DFT results

MgPd3 (Pmmn) / DFT-r2SCAN / a-axis lattice constant 4.541 Å / lattice parameter b 5.638 Å / cell length c 4.779 Å / ρ_calc 9.325 g/cm^3 / mean nearest-neighbor separation 2.760 Å / mean separation ⟨d⟩ between palladium and its 12 closest neighbors 2.786 Å
M-type LuTaO4 (C2/c) / DFT-HSE06 / E_form -3.35 eV atom⁻¹
Mg2Ga2S5, 2D sheet, two monolayers stacked with a 180° twist, sulfur above sulfur / r2SCAN+D3(BJ) / valence band maximum below the vacuum level 5.74 eV
Mg4NiPdAl2 (P-6m2), 1/1 SL / DFT-HSE06 / E_form -0.41 eV atom⁻¹
2H-YCuO2 / DFT-HSE06 / V/N 15.3 Å³/atom
hexagonal GaP / DFT-r2SCAN / V/N 20.3 Å³/atom [experiment: GaP (F-43m): volume = 20.24 Å³/atom (diffraction)]
YGe3 (Cmcm) / MACE-MPA-0 (machine-learned potential) / V/N 21.1 Å³/atom
PdAuSn8 (P2/c), 2 + 2 superlattice / DFT-r2SCAN / density of states within about 0.4 eV of the Fermi energy 0.375 states/eV per atom
TiNbMoCu (Pmmm), 1/1 SL / BEEF-vdW / density of states within about 0.4 eV of the Fermi energy 0.912 states/eV per atom
ordered Ba0.5Sr0.5CuSi2 (Amm2), 1/1 SL / DFT (LDA) (remark: doubtful: it includes the strain energy of another functional's geometry) / E_form -0.37 eV atom⁻¹
ordered Cd0.5Hg0.5Te (P3m1), 1/1 SL / Stillinger-Weber (force field) / V/N 33.8 Å³/atom
La2Y2GePTe2 (Cmm2), 2 + 2 superlattice / DFT-HSE06 / E_form -1.53 eV atom⁻¹